Calculated properties

1. TiNiAl2 in I4/mmm, +4.5% uniaxial strain along [001]: MEAM (force field) (remark: doubtful: it relaxed to a cell whose proportions differ from the given one's by over 8%) strain energy 3.043 meV per atom, uniaxial stress σ (positive in tension) 1.116 GPa
2. MoWS4, nanosheet, uniaxial strain of +1.5% in the sheet plane, transverse to the shortest primitive vector: GGA-PBEsol strain energy 2.643 meV per atom, uniaxial stress (tension positive) 1.997 N/m
3. novgorodovaite (CaCH2O3Cl), +2% equibiaxial strain in (001): HSE06@PBE calculated Eg^dir 5.442 eV
4. monoclinic Co4ZrSrGe4 in C2/m, #12: GGA-PBEsol atomic volume 15.4 A^3/atom
5. monoclinic MoWZr2S8 in Pm, #6, +1% equibiaxial strain in (001): LDA DOS within ~0.4 eV of EF 0.576 states/eV per atom
6. rhombohedral lanthanum lutetium oxide in R-3c, #167, external pressure of 8 GPa: LDA (VWN) calculated Eg^dir 3.784 eV [lab value: LaLuO3 (Pnma): optical gap = 5.6 eV (at an unstated temperature, on a single crystal)]
7. rhombohedral Sb2SeTe2 in R3m, #160, +2% strain applied along the [11-20] axis: r²SCAN+D3(BJ) mean lateral strain ε_lat -0.683 %
8. cubic FeMgSrH6 in F-43m, #216: GGA-PBEsol atomic volume 9.1 A^3/atom
9. cubic GaAg2Sn in Fm-3m, #225, external pressure of 12 GPa: GGA-PBE atomic volume 18.0 A^3/atom
10. hexagonal SnGe in P63/mmc, #194: r²SCAN electronic DOS g(EF) 0.499 states/eV per atom
11. W3Mo5N8 in P-3m1, -3% uniaxial strain along [1-100]: GGA-PBEsol calculated bandgap energy 0.00 eV
12. trigonal Hf2N2S in P-3m1, #164: PET-OMat-S+D3(BJ) (machine-learned potential) formation energy per atom -1.94 eV atom⁻¹
13. monoclinic PdNiGeSi in Pm, #6, +2% equibiaxial strain in (100): GGA-PBE DOS within ~0.2 eV of EF 0.288 states/eV per atom
14. Pt2Si in I4/mmm: SevenNet-0 (machine-learned potential) (remark: doubtful) formation energy per atom -0.71 eV atom⁻¹ [lab value: formation enthalpy = -190 kJ/mol (298.15 K, calorimetry)]
15. 2H-indium monoarsenide: r²SCAN+rVV10 calculated Eg^dir 0.166 eV [lab value: InAs (wurtzite, P63mc): band gap = 0.44 eV (nanostructure, 300 K, polarized photocurrent spectroscopy)]
16. SrZnAsI in Pmm2: GGA-PBEsol atomic volume 37.1 A^3/atom
17. ScAl2F9 in P4/mmm: GGA-PBEsol (remark: doubtful) atomic volume 13.3 A^3/atom
18. tetragonal Cd4Sc in I4/m, #87: GGA-PBEsol lattice parameter a 6.713 Å, lattice parameter c 4.559 Å, ρ 7.996 g cm⁻³, mean NN distance 2.935 Å, d_min(Sc–first shell) 3.082 Å, longest center-to-vertex distance in the Sc coordination polyhedron 3.135 Å
19. monoclinic WMoB8 in C2/m, #12, +1.2% strain applied along the [001] axis: PET-MAD-S 1.6 (machine-learned potential) atomic volume 8.5 A^3/atom
20. tetragonal strontium aluminum niobate in P4/mmm, #123: GGA-PBEsol (remark: doubtful) hole effective mass (harmonic mean over directions) 1.240 m_0
21. orthorhombic copper zinc tin sulphide in Pmn21, #31: PBE+D3 (remark: doubtful: the gap is so narrow that the bands may be crossed or inverted) calculated bandgap energy 0.10 eV
22. Ga6AlSb7 in Imm2, at 3 GPa: GGA-PBEsol hole effective mass (harmonic mean over directions) 0.077 m_0
23. BeZnO2 in Pmn21, -1% biaxial strain in the (001) plane: GGA-PBE lattice parameter a 2.908 Å, b lattice parameter 5.348 Å, lattice parameter c 4.763 Å, ρ 4.771 g cm⁻³, mean NN distance 1.725 Å, d_min(Be–first shell) 1.611 Å
24. tetragonal PbGeSi14 in P-42m, #111: PET-OMAD-S (machine-learned potential) bulk modulus B0 80 GPa
25. orthorhombic InGa5As6 in Pmm2, #25: GGA-PBEsol atomic volume 23.6 A^3/atom
26. trigonal Zn2SeTe in P3m1, #156, ε_biax = +3% in the (0001) plane, all other strains zero: GGA-PBEsol strain energy 16.11 meV per atom, direction-averaged in-plane stress σip (positive for tension) 3.503 GPa
27. trigonal PbSi2C2Sn in P3m1, #156, +0.75% equibiaxial strain in (0001): rev-vdW-DF2 atomic volume 17.1 A^3/atom
28. rhombohedral B6N5As in R32, #155, external pressure of 4.5 GPa: LDA hole effective mass (harmonic mean over directions) 0.488 m_0
29. monoclinic Sn2CGe in Pm, #6: MACE-MPA-0 (machine-learned potential) atomic volume 20.3 A^3/atom
30. rhombohedral Mn2FeLiO6 in R3, #146: GGA-PBEsol hole effective mass (harmonic mean over directions) 2.284 m_0, largest local magnetic moment (spin contribution) 3.367 Bohr magnetons
31. Mn3Ru3Ge2 in Amm2: PET-OMat-S (machine-learned potential) formation energy per atom -0.04 eV atom⁻¹
32. tetragonal Mn2BaP2 in I4/mmm, #139: GGA-PBEsol (remark: not the ground state) ρ 5.566 g cm⁻³, mean NN distance 2.492 Å, lattice parameter a 3.837 Å, lattice parameter c 12.53 Å, average P-site bond length (4 nearest neighbors) 2.289 Å [lab value: a = 4.037, c = 13.061 Å (diffraction)]